{"compound": "cubic CsRbO", "space_group": "F-43m", "system": "-1% equibiaxial strain in (001)", "method": "HSE06@PBE", "calculated minimum direct energy gap [eV]": 3.694}
{"compound": "B1 silver(I) chloride", "system": "uniaxial strain ε = -0.75% along [110]", "method": "rSCAN", "CBM effective mass [m_e]": 0.28, "lab value": "unstrained AgCl (Fm-3m): electron mass = 0.431 m_e (polaron mass, low temperature, cyclotron resonance)"}
{"compound": "orthorhombic manganese(II) telluride", "space_group": "Cmc2₁", "system": "uniaxial strain ε = -0.75% along [010]", "method": "DFT-PBEsol", "lattice constant a [angstrom]": 4.393, "cell parameter along the b axis [angstrom]": 7.322, "unit-cell edge length c [angstrom]": 7.202, "volumetric mass density [g/cm3]": 5.234, "mean nearest-neighbor separation [angstrom]": 2.652, "shortest Te–neighbor distance in the first coordination shell [angstrom]": 2.652, "lab value": "unstrained MnTe (hexagonal, P63/mmc): density = 6 g/cm³ (298 K)"}
{"compound": "trigonal Li₃Ag₃SbAs", "space_group": "P3m1", "method": "DFT-PBEsol", "enthalpy of formation [eV atom⁻¹]": -0.31}
{"compound": "orthorhombic CsRbSr₂Cl₆", "space_group": "Amm2", "system": "-1% equibiaxial strain in (001)", "method": "DFT-PBE", "volume [Å^3/atom]": 34.1}
{"compound": "monoclinic RuCo₅", "space_group": "C2/m", "system": "under biaxial strain of -3% in the (100) plane, other dimensions fixed", "method": "DFT-PBEsol", "mean nearest-neighbor separation [angstrom]": 2.403, "shortest Co–neighbor distance in the first coordination shell [angstrom]": 2.393, "longest center-to-vertex distance in the Co coordination polyhedron [angstrom]": 2.501}
{"compound": "cubic NbRu₂Pt", "space_group": "Fm-3m", "method": "DFT-r2SCAN", "lowest Γ-point phonon frequency excluding acoustic modes (imaginary reported as negative) [cm-1]": 98.37}
{"compound": "SrTl", "space_group": "Pm-3m", "system": "+2.4% biaxial strain in the (001) plane", "method": "DFT-PBEsol", "volume [Å^3/atom]": 33.6, "lab value": "unstrained SrTl (Pm-3m): volume = 32.92 Å³/atom (diffraction)"}
{"compound": "wurtzite aluminium phosphide", "method": "DFT-PBEsol", "lattice constant a [angstrom]": 3.861, "unit-cell edge length c [angstrom]": 6.339, "volumetric mass density [g/cm3]": 2.352, "mean nearest-neighbor separation [angstrom]": 2.366, "lab value": "AlP (F-43m): density = 2.42 g/cm³"}
{"compound": "tetragonal RuPdNi₂Si₈", "space_group": "P4/mmm", "method": "PET-OMat-S (machine-learned potential)", "incompressibility [GPa]": 147}
{"compound": "monoclinic Lu₄Ag₂LiCuS₈", "space_group": "Cm", "method": "PBEsol+D3(BJ)", "hole effective mass (harmonic mean over directions) [m_e]": 0.534}
{"compound": "rhombohedral ZrHfCN", "space_group": "R3m", "method": "DFT-PBEsol", "volume [Å^3/atom]": 12.0}
{"compound": "cubic barium tin oxide", "space_group": "Pm-3m", "system": "initial symmetry P4mm", "method": "DFT-PBE", "remark": "doubtful: it includes the strain energy of another functional's geometry", "enthalpy of formation [eV atom⁻¹]": -2.11}
{"compound": "tetragonal HfSnO₄", "space_group": "P-4m2", "method": "DFT-HSE06", "calculated energy gap [eV]": 3.15}
{"compound": "cubic niobium(IV) carbide", "space_group": "Fm-3m", "system": "lattice parameters set to HfC values", "method": "DFT-PBE", "incompressibility [GPa]": 198, "lab value": "unstrained NbC (Fm-3m): bulk modulus = 296 GPa"}
{"compound": "trigonal Al₃PAs₂", "space_group": "P3m1", "method": "DFT-PBEsol", "enthalpy of formation [eV atom⁻¹]": -0.47}
{"compound": "BaSrHfZrO6", "space_group": "Pmmm", "system": "+1% uniaxial strain along [001]", "method": "DFT-PBEsol", "lattice constant a [angstrom]": 4.136, "cell parameter along the b axis [angstrom]": 5.837, "unit-cell edge length c [angstrom]": 5.920, "volumetric mass density [g/cm3]": 6.862, "mean nearest-neighbor separation [angstrom]": 2.239, "shortest O–neighbor distance in the first coordination shell [angstrom]": 2.068}
{"compound": "rhombohedral Rh₃Ge₂Se₂", "space_group": "R-3m", "method": "SevenNet-l3i5 (machine-learned potential)", "remark": "without LO-TO splitting", "top zone-centre optical mode [cm-1]": 278}
{"compound": "InAlO3", "space_group": "Pm-3m", "system": "at 2 GPa", "method": "SevenNet-0 (machine-learned potential)", "volume [Å^3/atom]": 10.1}
{"compound": "orthorhombic Mo₆BC₃", "space_group": "Amm2", "method": "BLYP", "N(E) within ~0.2 eV of EF [states/eV per atom]": 0.573}
{"compound": "WSSe", "system": "two-dimensional (2D) nanosheet", "method": "HSEsol", "calculated minimum direct energy gap [eV]": 2.385}
{"compound": "Ga4TeSe2S", "space_group": "P3m1", "method": "PBE+D3(BJ)", "mean nearest-neighbor separation [angstrom]": 2.466, "lattice constant a [angstrom]": 3.813, "unit-cell edge length c [angstrom]": 15.83, "mean distance d_avg of the 4 nearest atoms from the Ga site [angstrom]": 2.485}
{"compound": "monoclinic ordered Ga₁.₅Al₀.₅O₃", "space_group": "Cm", "system": "under 7.5 GPa pressure", "method": "GLLB-SC", "calculated minimum direct energy gap [eV]": 5.174, "lab value": "Ga1.5Al0.5O3 (alloy, monoclinic beta, C2/m): band gap = 5.15 eV (film, XPS energy loss onset)"}
{"compound": "Sc2PN", "space_group": "P4/mmm", "method": "DFT-PBE", "volumetric mass density [g/cm3]": 3.653, "mean nearest-neighbor separation [angstrom]": 2.477, "lattice constant a [angstrom]": 3.503, "unit-cell edge length c [angstrom]": 4.998, "mean distance d_avg of the 6 nearest atoms from the Sc site [angstrom]": 2.484}